First-principles data

Crystal & Space group & System & Method & Remark & Result & observed \\
\hline
TiAlMo5 & Fmm2 & - & r2SCAN & - & lattice parameter a 3.179 Å; lattice constant b 4.467 Å; lattice parameter c 30.73 Å; density ρ 8.443 g/cc; average distance from each atom to its closest neighbor 2.698 Å; minimum first-shell distance around Mo 2.666 Å & - \\
Cs2TiClBr5 & I4mm & - & HSE06 & - & calculated bandgap 2.82 eV & - \\
α-ThSi2-type LaSi2 & I41/amd & - & PBEsol+U & - & electronic DOS in a window of about ±0.2 eV centered on the Fermi energy 0.512 states/eV per atom & - \\
PbI$_2$ & - & freestanding sheet, -0.5% biaxial strain in its plane & WC & - & conduction band minimum below the vacuum level 3.83 eV & - \\
RbFeO$_6$I & P312 & at 5 GPa & r2SCAN & - & lattice parameter a 4.969 Å; lattice parameter c 6.008 Å; density ρ 4.707 g/cc; average distance from each atom to its closest neighbor 1.966 Å & - \\
ScCuS$_2$ & R$\bar{3}$m & - & PBEsol & - & electron effective mass 0.65 mₑ & - \\
Th2CrSnN2As2 & P-4m2 & - & r2SCAN & - & E$_{form}$ -1.12 eV per atom & - \\
C$_{22}$H$_{12}$N$_2$O$_2$S & P$\bar{1}$ & - & r²SCAN+D3(BJ) & doubtful & electron effective mass 4.96 mₑ & - \\
Pd3Ge & Fm-3m & - & PBEsol & - & electronic DOS in a window of about ±0.2 eV centered on the Fermi energy 0.466 states/eV per atom; ⟨v$_F$⟩ 7.272 10⁵ m/s & - \\
ordered As$_2$S$_{1.5}$Te$_{1.5}$ & - & freestanding sheet, +1.5% biaxial strain in its plane & PBEsol & doubtful & harmonic average of the effective mass of holes over crystal directions 0.293 mₑ & - \\
C$_{10}$H$_4$N$_2$S$_2$ & P$\bar{1}$ & +0.5% biaxial strain in the (010) plane & HSE06+D3 & - & average volume per atom 13.0 Å^3/atom & unstrained C10H4N2S2 (P-1): volume 12.78 Å³/atom (173 K, diffraction) \\
CaMg2Hg3O6 & C2/m & - & HSE06 & doubtful: it includes the strain energy of another functional's geometry & E$_{form}$ -1.59 eV per atom & - \\